Q: What does DFT (PBE) give for SrMg(SO4)2 in C2/m?
A: The calculated band-gap energy is 5.53 eV.

Q: What does r2SCAN meta-GGA give for potassium aurate in Pmmm?
A: The calculated band-gap energy is 1.54 eV.

Q: What does HSE06 hybrid DFT give for Cs3La3Sb4 in I-43d?
A: The calculated band-gap energy is 1.17 eV.

Task: estimate the r2SCAN+rVV10 result for cesium strontium iodide in Pnma.
Answer: calculated band-gap energy 4.07 eV

Q: What does HSE06 hybrid DFT give for LiLaGe in Pnma?
A: The calculated band-gap energy is 0.00 eV.

Q: What does DD-r2SCANH give for wurtzite aluminum nitride in P6_3mc?
A: The calculated band-gap energy is 6.65 eV.
Experiment gives it a band gap of 6.2 eV (wurtzite, 300 K, direct).

Task: estimate the HSE06 hybrid DFT result for Ra2AcTaO6 in I4/m.
Answer: calculated band-gap energy 4.99 eV

Task: estimate the r2SCAN+rVV10 result for Sc2CBrCl in P3m1.
Answer: calculated band-gap energy 1.01 eV

Q: What does HSE06 hybrid DFT give for HgBrCl in Pnma?
A: The calculated band-gap energy is 3.64 eV.

Q: What does DD-r2SCANH with spin-orbit coupling give for CdThBr6 in P-31c?
A: The calculated band-gap energy is 5.91 eV.

Q: What does r2SCAN meta-GGA give for Ag2CdGeS4 in I-42m?
A: The calculated band-gap energy is 0.96 eV.
Experiment gives Ag2CdGeS4 (orthorhombic, Pna2_1, Pna21) a band gap of 2.32 eV.

Task: estimate the r2SCAN meta-GGA result for trirutile-type lithium hexafluorogermanate.
Answer: calculated band-gap energy 7.25 eV

Task: estimate the GW (G0W0@r2SCAN) result for matteuccite (NaHSO4·H2O) (start: r²SCAN).
Answer: calculated band-gap energy 9.69 eV

Task: estimate the HSE06 hybrid DFT result for K2IF2 in I4/mmm.
Answer: calculated band-gap energy 1.78 eV

Task: estimate the r2SCAN meta-GGA result for silver(I) iodide in Pmmn.
Answer: calculated band-gap energy 1.63 eV
Measurements on AgI (P63mc) find a band gap of 2.8 eV.

Q: What does HSE06 hybrid DFT give for CsBa2LaS4 in Cmmm?
A: The calculated band-gap energy is 3.02 eV.

Task: estimate the an optimally tuned hybrid result for LiCaN in Pnma.
Answer: calculated band-gap energy 2.63 eV

Q: What does DFT (PBE) give for K2NaSbS3 in Cc?
A: The calculated band-gap energy is 2.59 eV.

Task: estimate the DD-RSH-CAM with spin-orbit coupling result for Mg2TeS in I-42d.
Answer: calculated band-gap energy 4.01 eV

Task: estimate the r2SCAN meta-GGA result for KCuMoS4 in P4/n.
Answer: calculated band-gap energy 0.97 eV

Task: estimate the r2SCAN meta-GGA result for BeV2SiO8 in P-4.
Answer: calculated band-gap energy 3.64 eV

Task: estimate the DFT (PBE) result for BaSnS3 in Pnma.
Answer: calculated band-gap energy 0.85 eV

Task: estimate the r2SCAN+rVV10 result for CaThB2N4 in R32.
Answer: calculated band-gap energy 2.41 eV

Q: What does r2SCAN meta-GGA give for CeMgOs2B8 in Amm2?
A: The calculated band-gap energy is 0.00 eV.

Task: estimate the HSE06 hybrid DFT result for CsTl2TaO4 in Imm2.
Answer: calculated band-gap energy 4.04 eV

Q: What does HSE06 hybrid DFT give for cobalt oxide hydroxide in Pnnm?
A: The calculated band-gap energy is 3.40 eV.

Q: What does HSE06 hybrid DFT give for NbSBr in Imm2?
A: The calculated band-gap energy is 0.85 eV.

Q: What does r2SCAN+rVV10 give for NdAlTeO6 in P312 (remark: 4f levels left out)?
A: The calculated band-gap energy is 4.36 eV.

Q: What does HSE06 hybrid DFT give for Cs2MgScCl6 in P-6m2?
A: The calculated band-gap energy is 1.58 eV.

Task: estimate the HSEsol result for cubic cesium tin trichloride.
Answer: calculated band-gap energy 1.06 eV
As measured, it has a band gap of 2.83 eV (cubic perovskite, powder, 300 K, UV-visible diffuse reflectance).

Q: What does HSE06 hybrid DFT give for isokite (CaMg(PO4)F)?
A: The calculated band-gap energy is 7.72 eV.

Q: What does r2SCAN meta-GGA give for Ti2AuZn in I4/mmm?
A: The calculated band-gap energy is 0.00 eV.